Computed values

alpha-TeO2 (P41212) | HSE06 | calculated band gap 4.18 eV [experiment: band gap 3.69 eV (powder, 295 K, diffuse reflectance)]
Ni3Nb2P4 (#62) | r²SCAN | calculated band gap 0.00 eV
CuPI5 (#2) | r2SCAN+rVV10 | calculated band gap 0.00 eV
rutile MgF2 (#136) | HSE06 | calculated band gap 9.54 eV [experiment: band gap 12.0 eV]
Mg3O5Se (#13) | r2SCAN+rVV10 | calculated band gap 4.20 eV
ordered CuSn1.5Si0.5N2 (#2) | r2SCAN+rVV10 | calculated band gap 0.00 eV
TiFe2Si (#63) | HSE06 | calculated band gap 1.52 eV [experiment: TiFe2Si (full Heusler L2_1, Fm-3m): band gap 0.4 eV (film, 300 K, optical absorption)]
delafossite GaCuO2 (#166) | HSE06 | calculated band gap 2.45 eV [experiment: band gap 2.55 eV (powder, optical absorption)]
GeO2 (#62) | GW (G0W0 from r2SCAN) | calculated band gap 4.95 eV [experiment: GeO2 (amorphous): optical gap 5.6 eV (absorption edge, fused glass)]
CrPoI (#216) | HSE06 | calculated band gap 1.05 eV
MoLu2O5 (#12) | r²SCAN | calculated band gap 0.12 eV
Ca2Fe2O7 (Fd-3m) | HSE06 | calculated band gap 0.00 eV